Simulation summary

With DFT (r2SCAN), we obtain for Zn3CdS4 (P-43m) a ΔHf of -0.94 eV atom⁻¹. With DFT (r2SCAN), we obtain for BaSrPtSi (R3m) an average volume per atom of 34.9 Å^3/atom. Calculations on wolfram (Cccm) with DFT (r2SCAN) yield a density of states within about 0.2 eV of the Fermi energy of 0.915 states/eV per atom. Calculations on HgHBr (P1) (on the lattice of HgHI) with r2SCAN+D3(BJ) (remark: without LO-TO splitting) yield a highest optical phonon frequency at Γ of 4391 1/cm. With MS-B86bl, we obtain for potassium metaniobate (Amm2) (-0.8% biaxial strain in the (010) plane) an average volume per atom of 13.5 Å^3/atom. Measurements on unstrained KNbO3 (Amm2) find a volume of 12.94 Å³/atom (diffraction). Calculations on Tl2NiBr5 (I4mm) with MS1 yield a largest local spin magnetic moment μ_spin of 0.960 μB. With MACE-MPA-0 (machine-learned potential), we obtain for Hf3TiIr4 (Imm2) (-0.5% biaxial strain in the (100) plane) a min. optical phonon freq. at Γ (imag. as negative) of 15.15 1/cm. With BEEF-vdW, we obtain for Pb5SSe4 (I4/mmm) an average volume per atom of 30.3 Å^3/atom.